Computed values

the magnesium tin sulfide MgSnS<sub>2</sub> (space group P4/mmm, #123) was studied in PET-OMat-S (machine-learned potential), where its bulk modulus equals 63 GPa.

Within PET-OMat-S (machine-learned potential), the cobalt bismuth iron oxide CoBi<sub>2</sub>FeO<sub>6</sub> (space group C2/m, #12) is found to have a bulk modulus of 118 GPa.

Within PET-MAD-S 1.6 (machine-learned potential), Al<sub>3</sub>B<sub>5</sub>Si (space group Amm2, #38) is found to have a bulk modulus of 161 GPa.

Within SevenNet-l3i5 (machine-learned potential), ZnNiB (space group Pmn21) is found to have a bulk modulus of 184 GPa.

the Ta-Pb compound Ta<sub>3</sub>Pb (space group Pm-3n, #223) was studied in PBEsol, where its bulk modulus equals 185 GPa.

the barium chromium tin oxide BaCr<sub>2</sub>SnO<sub>6</sub> (space group P4/mmm, #123) was studied in PET-OMat-S (machine-learned potential), where its bulk modulus equals 150 GPa.

Ga5P4As (space group I-4m2) was studied in SevenNet-0 (machine-learned potential), where its bulk modulus equals 70 GPa.

Within MACE-MPA-0 (machine-learned potential), Mg4SiGe3N8 (space group P1) is found to have a bulk modulus of 133 GPa.

the magnesium manganese sulfide MgMnS<sub>2</sub> (space group P-4m2, #115) was studied in PET-OMat-S (machine-learned potential), where its bulk modulus equals 58 GPa.

alpha′-CoFe was studied in PET-OMat-S (machine-learned potential), where its bulk modulus equals 179 GPa. Measurements on CoFe (Pm-3m) find a bulk modulus of 188 GPa (300 K).

ClCsFRb (space group P4mm, #99) was studied in PBE, where its bulk modulus equals 13 GPa.

SiGe7 (space group P3m1) was studied in PBE, where its bulk modulus equals 63 GPa.

Within GFN1-xTB (tight binding), Rh (space group Fm-3m) is found to have a bulk modulus of 193 GPa. In the lab, it shows a bulk modulus of 271 GPa (fcc).

Cd<sub>2</sub>Cl<sub>3</sub>Ge<sub>2</sub>N<sub>3</sub> (space group R3, #146) was studied in SevenNet-0 (machine-learned potential), where its bulk modulus equals 60 GPa.

Within PET-OMat-S (machine-learned potential), BeCdSSe (space group R3m, #160) is found to have a bulk modulus of 57 GPa.

Within MACE-MPA-0 (machine-learned potential), SrMgPt6O8 (space group Pm-3) is found to have a bulk modulus of 177 GPa.

Within PBEsol, Ni (space group Fm-3m) is found to have a bulk modulus of 229 GPa. Experimentally, it has a bulk modulus of 190.3 GPa (mean of published measurements).

Within PET-MAD-S 1.6 (machine-learned potential), WMoAgAl5 (space group P4/mmm) is found to have a bulk modulus of 143 GPa.

ordered Al<sub>0.5</sub>In<sub>0.5</sub> (space group R-3m, #166) was studied in PBEsol, where its bulk modulus equals 55 GPa.

Ge<sub>2</sub>Si<sub>2</sub>Ti<sub>3</sub>W (space group Pmm2, #25) was studied in PET-OMAD-S (machine-learned potential), where its bulk modulus equals 148 GPa.

GeIr<sub>2</sub>Pd<sub>2</sub>Si<sub>3</sub> (space group Pm, #6) was studied in PET-OMat-S (machine-learned potential), where its bulk modulus equals 162 GPa.

Within r2SCAN, B2 AuZn (space group Pm-3m) is found to have a bulk modulus of 136 GPa. As measured, it has a bulk modulus of 138.4 GPa (single crystal, from measured elastic constants).

Within PET-OMAD-S (machine-learned potential), TlSbO3 (space group R-3) (remark: doubtful: it relaxed to a cell whose proportions differ from the given one's by over 8%) is found to have a bulk modulus of 20 GPa.

B2 NiAl (space group Pm-3m) was studied in MACE-MPA-0 (machine-learned potential), where its bulk modulus equals 171 GPa. Experimentally, it has a bulk modulus of 166 GPa.